DFT results

According to DFT-PBEsol, Sc4Ga2O [I4/mmm] has an atomic volume of 18.0 Å³/atom.
At the MACE-MPA-0 (machine-learned potential) level, magnesia (MgO) [#186] shows an atomic volume of 12.2 Å³/atom. In experiments on MgO (Fm-3m), the volume is 9.35 Å³/atom (300 K, diffraction).
According to MACE-MPA-0 (machine-learned potential), Rh4MnTi5 [#123] has an atomic volume of 14.6 Å³/atom.
At the hybrid DFT (HSE06) level, ordered Sn0.5Si2.5N4 [#216] shows an atomic volume of 9.0 Å³/atom.
According to SevenNet-l3i5 (machine-learned potential), Al4Zr2TiO12 [R-3] has an atomic volume of 10.3 Å³/atom.
According to DFT (r2SCAN), GaAlNiY [#36] has an atomic volume of 17.4 Å³/atom.
At the DFT-PBEsol level, potassium polonide (K2Po) [#225] shows an atomic volume of 47.2 Å³/atom.
According to DFT-PBEsol, Ca3Al2O6 [I4/mmm] has an atomic volume of 11.4 Å³/atom. In experiments on Ca3Al2O6 (Pm-3m), the volume is 13.43 Å³/atom (diffraction).
According to DFT (r2SCAN), Y2CaO2 [#139] has an atomic volume of 26.3 Å³/atom.
According to DFT-PBEsol, Mo2TiSi6 [#21] has an atomic volume of 13.4 Å³/atom.
According to SevenNet-0 (machine-learned potential), TlAg2NaSe2 [#164] has an atomic volume of 25.7 Å³/atom.
At the DFT-PBEsol level, LiNaCs2Se2 [#115] shows an atomic volume of 30.6 Å³/atom.
At the PET-OMat-S (machine-learned potential) level, Ru3CoRh2Al6 [Cmmm] shows an atomic volume of 13.3 Å³/atom.
At the PET-MAD-S 1.6 (machine-learned potential) level, ordered RhIn0.25Al0.75 [#123] shows an atomic volume of 14.1 Å³/atom.
At the SevenNet-0+D3(BJ) (machine-learned potential) level, PtSn2S6 [#12] shows an atomic volume of 20.7 Å³/atom.
According to EAM (force field), Ta2Mo3 [P4/mmm] has an atomic volume of 16.5 Å³/atom.
At the r²SCAN+rVV10 level, Ge2SbTeSe2 [Pm] shows an atomic volume of 27.4 Å³/atom.
According to DFT (r2SCAN), Ag5Pd2La4 [#10] has an atomic volume of 25.0 Å³/atom.
At the DFT-PBEsol level, CoTi3 [#44] shows an atomic volume of 14.8 Å³/atom.
According to DFT (r2SCAN), Fe4NbHf5 [#123] has an atomic volume of 16.2 Å³/atom.
At the DFT-PBEsol level, Ru4Fe4Ir [#139] shows an atomic volume of 12.2 Å³/atom.
At the r²SCAN+rVV10 level, SrGe2I3Br3 [#8] shows an atomic volume of 35.3 Å³/atom.
According to PET-MAD-S 1.6 (machine-learned potential), W4Rh5Zn [P4/mmm] has an atomic volume of 14.4 Å³/atom.
According to DFT (r2SCAN), AlGa3InP5 [#44] has an atomic volume of 21.4 Å³/atom.
At the DFT (r2SCAN) level, RuNb3Zr [#160] shows an atomic volume of 17.6 Å³/atom.
According to MACE-MPA-0 (machine-learned potential), Cu2AuLa [#160] has an atomic volume of 20.7 Å³/atom.
According to DFT (r2SCAN), Sb6S2Te7 [#12] has an atomic volume of 32.6 Å³/atom.
At the DFT-PBEsol level, NiCo3Fe3 [#42] shows an atomic volume of 10.7 Å³/atom.
According to MACE-MPA-0 (machine-learned potential), Na4LiSbO5 [Cm] has an atomic volume of 13.2 Å³/atom.
At the DFT-PBEsol level, ZnNiRhHf [#119] shows an atomic volume of 14.2 Å³/atom.
According to DFT-PBEsol, MgSe2 [#12] has an atomic volume of 24.2 Å³/atom.
At the DFT-PBEsol level, RuAsSe [#4] shows an atomic volume of 17.3 Å³/atom.